{"compound": "YCo3B2", "space_group": "P6/mmm, #191", "system": "cell parameters taken from ScCo3B2", "method": "r2SCAN", "remark": "doubtful", "directionally averaged bare plasma frequency [eV]": 3.700, "bare c-axis plasma frequency ωp,c [eV]": 5.439, "direction-averaged ρλ [10⁻¹⁶ Ω m²]": 16.92, "ρλ along the c-axis [10⁻¹⁶ Ω m²]": 8.555}
{"compound": "Cd2Zn3S2Te3", "space_group": "R3m", "system": "at 1 GPa", "method": "HSE06", "theoretical VBM–CBM gap [eV]": 0.96}
{"compound": "Ga3AlN4", "space_group": "P-43m", "system": "-0.8% uniaxial strain along [001]", "method": "DD-RSH-CAM", "theoretical VBM–CBM gap [eV]": 4.08, "measured": "Ga3AlN4 (alloy, P63mc): band gap = 3.95 eV (film, 106 nm, 300 K, spectroscopic ellipsometry)"}
{"compound": "alpha-Ta2C", "method": "r2SCAN", "lowest optical-branch frequency at the BZ center (negative for an imaginary mode) [cm⁻¹]": 124.9}